DFT results

AgHgAsS3 (space group Cc), +0.8% biaxial strain in the (010) plane / r2SCAN meta-GGA / a-axis length 6.751 Å / unit-cell parameter b 11.28 Å / cell length c 7.907 Å / mass per unit volume 5.792 g/cm^3 / mean nearest-neighbor separation 2.344 Å / smallest first-neighbour distance of sulfur 2.263 Å [measured: AgHgAsS3 (Cc): a = 6.643, c = 7.732 Å (X-ray diffraction, on the paper's own axes); unstrained AgHgAsS3 (laffittite, Cc): density 6.15 g/cm³ (calculated from lattice parameters, X-ray)]